## Hf<sub>3</sub>Pd in #123
r²SCAN results
mean Bader basin volume (Hf): 19.2 Å³
mean Bader basin volume (Pd): 22.1 Å³

## AcRePO in #129
r²SCAN results
permittivity at 633 nm (ε1): 8.2
permittivity at 633 nm (ε2): 3.9

## LaSc<sub>3</sub>Se<sub>6</sub> in #11
r2SCAN shifted to the HSE06 gap results
computed onset above band gap: 0.74 eV
onset of direct absorption at 10 per μm: 2.58 eV
direct absorption at 589 nm: 3.2 per μm
efficiency of an ideal solar cell 0.5 μm thick by direct absorption: 16.0 %

## hexagonal CsZn4SbO7 in P6_3mc
r²SCAN results
nearest neighbours (Zn–O): 1.92 Å
nearest neighbours (Sb–O): 2.02 Å
nearest neighbours (Cs–O): 3.08 Å

## Hf<sub>2</sub>Zr<sub>7</sub>Rh<sub>2</sub> in #12
r²SCAN results
volume: 21.5 Å³ per atom

## AsN<sub>2</sub>Se<sub>2</sub> in #12
r2SCAN+rVV10 results
electrons per atom (filled shells, As 4s): 1.8
band centre from the Fermi level (filled shells, As 4s): -10.92 eV
electrons per atom (filled shells, As 4p): 2.4
band centre from the Fermi level (filled shells, As 4p): -4.24 eV
electrons per atom (filled shells, N 2p): 3.0
band centre from the Fermi level (filled shells, N 2p): -6.63 eV

## SrSbF5 in Pbcm
r²SCAN results
hole mass (along c): 2.4 m_e
hole mass (along a): 4.7 m_e
hole mass (along b): 5.5 m_e

## TaMn2 in Fd-3m
r²SCAN results
energy of formation: -0.05 eV per atom
lab value: TaMn2 (C14 Laves, MgZn2-type, P63/mmc): formation enthalpy -43.51 kJ/mol, or -0.1503 eV/atom (high-temperature direct synthesis calorimetry)

## manganoquadratite (AgMnAsS<sub>3</sub>)
r²SCAN results
field gradient Vzz (Ag): -5.02 ×10²¹ V/m²
field gradient's asymmetry (Ag): 0.94
field gradient Vzz (As): -16.8 ×10²¹ V/m²
field gradient's asymmetry (As): 0.31
quadrupole coupling size (As): 126 MHz
highest NQR line (As): 64.1 MHz

## Rb3Mg2H7 in I4/mmm
r2SCAN+SOC results
valence spin splitting: 0.00 meV
valence spin splitting coefficient α: 0.00 eV Å
conduction spin splitting: 0.00 meV
conduction spin splitting coefficient α: 0.00 eV Å

## YbHgF<sub>4</sub> in #123
r²SCAN results
states at the Fermi level: 0.96 per eV per atom

## K8(H6TeO6)(P8O24)·2H2O in P-1
r²SCAN results
electron density of states mass: 2.4 m_e
effective density of conduction states at 300 K: 9.1e+19 per cm³
distance to the next conduction band: 1.58 eV
hole density of states mass: 21 m_e
effective density of valence states at 300 K: 2.4e+21 per cm³
distance to the next valence band: 0.00 eV

## Hf<sub>3</sub>Zr<sub>2</sub> in #63
r²SCAN results
interband ε2 (3 eV): 18
interband ε2 (5 eV): 6.9

## Ag<sub>12</sub>Al<sub>3</sub>Sn in #123
r²SCAN results
colour CIELAB (L*): 91
colour CIELAB (a*): -2
colour CIELAB (b*): 14
colour CIELAB (C*): 14

## MgPt<sub>2</sub>Cu in #65
r²SCAN results
nearest neighbours (Mg–Pt): 2.68 Å
nearest neighbours (Pt–Cu): 2.68 Å

## Li<sub>3</sub>La<sub>2</sub>NpS<sub>6</sub> in #12
HSE06 results
computed band gap: 1.96 eV